triclinic ZnHg$_{2}$S$_{3}$ in #1 was studied in rVV10, where its cell volume per atom equals 23.0 Å3/atom.
Within BEEF-vdW, hexagonal La$_{3}$Ag$_{2}$NiGa$_{3}$ in #189 is found to have a cell volume per atom of 23.3 Å3/atom.
tetragonal CuAgGa$_{2}$Se$_{4}$ in #82 was studied in PBE0, where its cell volume per atom equals 23.5 Å3/atom.
Within r2SCAN+rVV10, orthorhombic Sc$_{4}$Li$_{2}$AlGa$_{3}$ in #38 is found to have a cell volume per atom of 19.3 Å3/atom.
hexagonal MgNi in #194 was studied in r2SCAN, where its cell volume per atom equals 14.3 Å3/atom.
monoclinic Ru$_{3}$Al$_{2}$Si in #10 was studied in r2SCAN, where its cell volume per atom equals 12.9 Å3/atom.
Within HSE06, orthorhombic Ba$_{2}$SrTi$_{2}$O$_{7}$ in #65 is found to have a cell volume per atom of 13.7 Å3/atom.
orthorhombic RuIrCo$_{4}$ in #38 was studied in PBEsol, where its cell volume per atom equals 11.6 Å3/atom.
trigonal RbCdBiBr$_{6}$ in #149 was studied in r2SCAN, where its cell volume per atom equals 38.8 Å3/atom.
trigonal PbRuTeO$_{6}$ in #149 was studied in MACE-MPA-0 (machine-learned potential), where its cell volume per atom equals 14.9 Å3/atom.
monoclinic AgZnCdGaTe$_{4}$ in #6 was studied in PET-MAD-S 1.6 (machine-learned potential), where its cell volume per atom equals 31.5 Å3/atom.
Within MACE-MPA-0 (machine-learned potential), Fe3AlSi2 in P4/mmm is found to have a cell volume per atom of 10.6 Å3/atom.
Within PET-OMat-S (machine-learned potential), monoclinic PdCu$_{4}$ in #12 is found to have a cell volume per atom of 12.6 Å3/atom. Experimentally, PdCu4 (P42/m) has a volume of 12.44 Å³/atom (diffraction).
Within TM, tetragonal Ta$_{6}$Ir$_{5}$Ru$_{3}$Al$_{2}$ in #107 is found to have a cell volume per atom of 15.1 Å3/atom.
orthorhombic Ti$_{4}$N in #65 was studied in r2SCAN+rVV10+SOC, where its cell volume per atom equals 14.5 Å3/atom.
hexagonal YRu$_{2}$ in #194 was studied in PBEsol, where its cell volume per atom equals 17.2 Å3/atom.
Within PBEsol, rhombohedral RbCrF$_{6}$ in #148 is found to have a cell volume per atom of 15.4 Å3/atom.
Within PBEsol, triclinic Hf$_{2}$Nb$_{2}$TaTi$_{3}$C$_{8}$ in #1 is found to have a cell volume per atom of 10.9 Å3/atom.
CdIn2SnAs4 in I-42m was studied in PBEsol, where its cell volume per atom equals 28.1 Å3/atom.
Co2Pt3Cu7 in Cmmm was studied in PBEsol, where its cell volume per atom equals 12.2 Å3/atom.
Within PET-OMat-S (machine-learned potential), tetragonal Co$_{2}$ZnAl$_{3}$ in #123 is found to have a cell volume per atom of 12.9 Å3/atom.
Within SevenNet-l3i5 (machine-learned potential), orthorhombic KAu$_{2}$PSe$_{4}$ in #23 is found to have a cell volume per atom of 29.6 Å3/atom.
orthorhombic Pt$_{5}$Ni in #65 was studied in r2SCAN (remark: doubtful), where its cell volume per atom equals 14.6 Å3/atom.
orthorhombic Co$_{10}$Ni$_{5}$Pt in #71 was studied in r2SCAN, where its cell volume per atom equals 11.0 Å3/atom.